DFT results

[rVV10] monoclinic C₂₈H₁₈N₂O₂ (space group P2₁/c), P = 1.5 GPa (remark: without LO-TO splitting): highest phonon wavenumber at q = 0 (without LO–TO splitting) = 3408 1/cm; vs observed: C28H18N2O2 (P21/c) at ambient pressure: highest zone-centre phonon 3376 cm⁻¹ (powder, infrared absorption in KBr)
[SevenNet-l3i5 (machine-learned potential)] monoclinic ordered Sr₀.₅Ca₀.₅Cu₂O₃ (space group P2₁/m) (remark: without LO-TO splitting): highest phonon wavenumber at q = 0 (without LO–TO splitting) = 651 1/cm
[SevenNet-0 (machine-learned potential)] monoclinic CaSF (space group C2/m) (remark: without LO-TO splitting): highest phonon wavenumber at q = 0 (without LO–TO splitting) = 488 1/cm
[GAM] orthorhombic Ga₂AlAs₃ (space group C222) (remark: without LO-TO splitting): highest phonon wavenumber at q = 0 (without LO–TO splitting) = 334 1/cm
[MACE-MPA-0 (machine-learned potential)] monoclinic CrFe₃PtNi (space group Pm) (remark: without LO-TO splitting): highest phonon wavenumber at q = 0 (without LO–TO splitting) = 260 1/cm
[rigid-ion Morse (force field)] rhombohedral CuAlO₂ (copper aluminum oxide) (space group R3m) (remark: without LO-TO splitting): highest phonon wavenumber at q = 0 (without LO–TO splitting) = 856 1/cm; vs observed: CuAlO2 (delafossite, R-3m): highest zone-centre phonon 767 cm⁻¹ (powder, Raman spectroscopy)
[PBEsol+D3] orthorhombic AgCuS (silver copper sulfide) (space group Cmcm), (001)-plane biaxial strain: -3% (remark: doubtful: it relaxed to a cell whose proportions differ from the given one's by over 8%; without LO-TO splitting): highest phonon wavenumber at q = 0 (without LO–TO splitting) = 402 1/cm
[SevenNet-0 (machine-learned potential)] NdCN2F (space group Cmcm) (remark: without LO-TO splitting): highest phonon wavenumber at q = 0 (without LO–TO splitting) = 2043 1/cm
[PET-OMat-S (machine-learned potential)] SrFe2Ga5 (space group Immm) (remark: without LO-TO splitting): highest phonon wavenumber at q = 0 (without LO–TO splitting) = 316 1/cm
[PET-MAD-S 1.6 (machine-learned potential)] hexagonal U₂Ta (space group P6/mmm) (remark: without LO-TO splitting): highest phonon wavenumber at q = 0 (without LO–TO splitting) = 116 1/cm
[rigid-ion Morse (force field)] MgGeO3 (space group Pbca), -2.25% biaxial strain in the (001) plane, other dimensions held (remark: without LO-TO splitting): highest phonon wavenumber at q = 0 (without LO–TO splitting) = 1035 1/cm; vs observed: unstrained MgGeO3 (Pbca): highest zone-centre phonon 903 cm⁻¹ (powder, micro-Raman spectroscopy)
[PET-OMat-S (machine-learned potential)] hexagonal InHf₃Bi₅ (space group P6/mmm) (remark: without LO-TO splitting): highest phonon wavenumber at q = 0 (without LO–TO splitting) = 150 1/cm
[PET-MAD-S 1.6 (machine-learned potential)] orthorhombic Pt₃Au₅ (space group Cmmm) (remark: doubtful: it relaxed to a cell whose proportions differ from the given one's by over 8%; without LO-TO splitting): highest phonon wavenumber at q = 0 (without LO–TO splitting) = 156 1/cm
[PET-MAD-S 1.6 (machine-learned potential)] tetragonal SrRh₂SiGe (space group I4mm) (remark: without LO-TO splitting): highest phonon wavenumber at q = 0 (without LO–TO splitting) = 357 1/cm
[PBEsol] orthorhombic ordered La₂GeS₀.₅Se₀.₅ (space group Cmmm) (remark: without LO-TO splitting): highest phonon wavenumber at q = 0 (without LO–TO splitting) = 218 1/cm
[HSE06] WNi (space group Pmma) (remark: without LO-TO splitting): highest phonon wavenumber at q = 0 (without LO–TO splitting) = 249 1/cm
[PBEsol] rhombohedral Li₃SbSSe₃ (space group R3m) (remark: without LO-TO splitting): highest phonon wavenumber at q = 0 (without LO–TO splitting) = 408 1/cm
[PET-OMat-S (machine-learned potential)] monoclinic Ir₂Ge₃ (space group C2/c) (remark: without LO-TO splitting): highest phonon wavenumber at q = 0 (without LO–TO splitting) = 292 1/cm
[PBEsol] tetragonal TaPt₆Ga (space group P4/mmm) (remark: without LO-TO splitting): highest phonon wavenumber at q = 0 (without LO–TO splitting) = 183 1/cm
[PET-OMat-S (machine-learned potential)] IrCo8 (space group I4/mmm) (remark: without LO-TO splitting): highest phonon wavenumber at q = 0 (without LO–TO splitting) = 258 1/cm
[PBEsol] tetragonal LaFeGa₅ (space group P4/mmm) (remark: not the ground state; doubtful; without LO-TO splitting): highest phonon wavenumber at q = 0 (without LO–TO splitting) = 244 1/cm
[PET-OMAD-S (machine-learned potential)] Pb3SiC (space group Ima2) (remark: without LO-TO splitting): highest phonon wavenumber at q = 0 (without LO–TO splitting) = 860 1/cm
[PBEsol] rhombohedral ordered Cd₀.₅Zn₀.₅Te (space group R3m), (0001)-plane biaxial strain: -2% (remark: without LO-TO splitting): highest phonon wavenumber at q = 0 (without LO–TO splitting) = 181 1/cm
[PBEsol] TlTe2 (space group C2/m) (remark: without LO-TO splitting): highest phonon wavenumber at q = 0 (without LO–TO splitting) = 150 1/cm
[PET-MAD-S 1.6 (machine-learned potential)] Ti3NbC2N2 (space group R-3m) (remark: without LO-TO splitting): highest phonon wavenumber at q = 0 (without LO–TO splitting) = 660 1/cm
[PET-OMat-S (machine-learned potential)] trigonal AuNiGa₂ (space group P3m1) (remark: without LO-TO splitting): highest phonon wavenumber at q = 0 (without LO–TO splitting) = 250 1/cm
[LDA] Pb2SnSiP4 (space group I-4) (remark: doubtful: it relaxed to a cell whose proportions differ from the given one's by over 8%; without LO-TO splitting): highest phonon wavenumber at q = 0 (without LO–TO splitting) = 479 1/cm
[PBEsol] Hf2VGe2 (space group P4/mbm) (remark: without LO-TO splitting): highest phonon wavenumber at q = 0 (without LO–TO splitting) = 291 1/cm
[LDA] cubic CO₂ (carbon dioxide) (space group Pa3̄), P = 1 GPa (remark: without LO-TO splitting): highest phonon wavenumber at q = 0 (without LO–TO splitting) = 2421 1/cm; vs observed: CO2 (alpha-CO2 (cubic), Pa-3): highest zone-centre phonon 2344 cm⁻¹ (film, 65 K, infrared transmission spectroscopy)
[r²SCAN] tetragonal Zr₂V₄TaMoGe₄ (space group I4mm) (remark: without LO-TO splitting): highest phonon wavenumber at q = 0 (without LO–TO splitting) = 324 1/cm
[r2SCAN+D3(BJ)] WMo2VSe8 (space group P3m1) (remark: without LO-TO splitting): highest phonon wavenumber at q = 0 (without LO–TO splitting) = 363 1/cm
[r²SCAN] tetragonal SiO₂ (silica) (space group I4₁/amd), uniaxial ε_[100] = +1%, ε⊥ = 0 (remark: without LO-TO splitting): highest phonon wavenumber at q = 0 (without LO–TO splitting) = 1252 1/cm; vs observed: unstrained SiO2 (P42/mnm): highest zone-centre phonon 966.2 cm⁻¹ (Raman)